DFT results

Calculations on cubic Cd2Ru2Mg3Sc5 [F-43m] (no spin) with r²SCAN yield a V/N of 21.3 Å^3/atom. With r²SCAN, we obtain for monoclinic Mo3CrN4 [Pm] a V/N of 9.7 Å^3/atom. Calculations on cubic Ti3NiN4 [Pm-3m] with r²SCAN yield a V/N of 9.3 Å^3/atom. With GGA-PBE, we obtain for hexagonal Zn2Ir3OsRu2 [P-6m2] a V/N of 14.1 Å^3/atom. With r²SCAN, we obtain for cubic SiO2 [I4132] a V/N of 26.2 Å^3/atom. In the lab, SiO2 (P3121) shows a volume of 12.58 Å³/atom (diffraction). With r²SCAN, we obtain for hexagonal ZnK2Ge3 [P6/mmm] (no spin) a V/N of 27.5 Å^3/atom. Calculations on monoclinic MnKF4 [P21/c] with GGA-PBEsol yield a V/N of 14.5 Å^3/atom. Calculations on rhombohedral Ni7Ti3B2 [R-3m] with r²SCAN yield a V/N of 11.1 Å^3/atom.